| compound | space group | method | remark | highest optical phonon frequency at Γ [cm⁻¹] | measured |
|---|---|---|---|---|---|
| 2H-gallium arsenide | - | LDA | without LO-TO splitting | 274 | GaAs (P63mc): highest zone-centre phonon 267 cm⁻¹ (nanostructure, Raman scattering at room temperature) |
| Tl4SnS4 | P-43m | PBEsol | without LO-TO splitting | 322 | - |
| AlZrCN | P4/mmm | PET-OMAD-S (machine-learned potential) | without LO-TO splitting | 587 | - |
| Ca2ZrPbO6 | P4/mmm | PBE | without LO-TO splitting | 783 | - |